Simulation summary

Zr2V3Si4 (P21/c) was studied in r²SCAN, where its cell volume per atom equals 15 A^3/atom.
FeMnLuO4 (R3m) was studied in r2SCAN+U, where its cell volume per atom equals 13 A^3/atom.
cubic lanthanum titanium trioxide (Pm-3m) was studied in PBE, where its cell volume per atom equals 12 A^3/atom. In the lab, it shows a volume of 12.05 Å³/atom (diffraction).
AuBe5-type ZrNi5 (F-43m) was studied in r²SCAN, where its cell volume per atom equals 12 A^3/atom.
Cu2MgSiS4 (Pmn21) was studied in r²SCAN, where its cell volume per atom equals 19 A^3/atom. In experiments on it, the volume is 18.83 Å³/atom (293 K, diffraction).
wolframite InTaO4 (P2/c) was studied in r2SCAN+U, where its cell volume per atom equals 12 A^3/atom. Measurements on it find a volume of 11.98 Å³/atom (diffraction).
VSrBaO4 (Cc) was studied in r2SCAN+U, where its cell volume per atom equals 17 A^3/atom.
NbTaCr2O8 (Imm2) was studied in PBEsol, where its cell volume per atom equals 11 A^3/atom.
Within HSE06+D3, Ag3SBr (silver sulfide bromide) (Pm-3m) is found to have a cell volume per atom of 22 A^3/atom.
Cs2Ni(CO3)2 (C2/m) was studied in PBE, where its cell volume per atom equals 20 A^3/atom.
K2OsBr6 (potassium hexabromoosmate(IV)) (C2/m) was studied in r²SCAN, where its cell volume per atom equals 31 A^3/atom. As measured, K2OsBr6 (Fm-3m) has a volume of 30.35 Å³/atom (diffraction).
Within r²SCAN, ZrGeSb (P4/nmm) is found to have a cell volume per atom of 21 A^3/atom.
CaHfF6 (Fm-3m) was studied in r²SCAN, where its cell volume per atom equals 19 A^3/atom.
RePdKO5 (Imma) was studied in r²SCAN, where its cell volume per atom equals 14 A^3/atom.
Within r2SCAN+rVV10, cesium sodium gadolinium chloride double perovskite is found to have a cell volume per atom of 31 A^3/atom.
Within PBE, Hf3Pt (Pm-3n) is found to have a cell volume per atom of 20 A^3/atom.
Within r²SCAN, EuPtAl2 (Cmcm) is found to have a cell volume per atom of 21 A^3/atom.
(SCl3)(SO3Cl) (P3) was studied in r2SCAN+D4, where its cell volume per atom equals 26 A^3/atom.
(C2H3N)2(Br2) (C2/m) was studied in r2SCAN+rVV10, where its cell volume per atom equals 13 A^3/atom.
Within optB86b-vdW, AuLiI4 (P21/c) is found to have a cell volume per atom of 35 A^3/atom. In experiments on it, the volume is 33.09 Å³/atom (diffraction).
Within rev-vdW-DF2, rock-salt CaS (Fm-3m) is found to have a cell volume per atom of 23 A^3/atom. Experimentally, it has a volume of 23.03 Å³/atom (diffraction).
Within PBE, Al2Ba3Ge2 (Immm) is found to have a cell volume per atom of 32 A^3/atom.
AgRuO3 (R-3c) was studied in r2SCAN+rVV10, where its cell volume per atom equals 13 A^3/atom.
Al2CdTe4 (I222) was studied in r2SCAN+rVV10, where its cell volume per atom equals 33 A^3/atom.
CaSrP2Se6 (R3) was studied in r2SCAN+rVV10, where its cell volume per atom equals 28 A^3/atom.
CsLaCd3Te5 (R3m) was studied in r²SCAN, where its cell volume per atom equals 39 A^3/atom.
Within r2SCAN+rVV10, NiTiP (Pnma) is found to have a cell volume per atom of 12 A^3/atom.
Within r²SCAN, U2PS (R-3m) is found to have a cell volume per atom of 22 A^3/atom.
FePO4·H2O (C2/c) was studied in r2SCAN+U+rVV10, where its cell volume per atom equals 10 A^3/atom.
LuCuSe2 (P3m1) was studied in r²SCAN, where its cell volume per atom equals 22 A^3/atom.
Within r²SCAN, tavorite lithium nickel fluorosulfate is found to have a cell volume per atom of 11 A^3/atom.
LiSO3F (lithium fluorosulfonate) (C2/m) was studied in r²SCAN, where its cell volume per atom equals 13 A^3/atom. Experiment gives LiSO3F (C2/m) a volume of 13.50 Å³/atom (diffraction).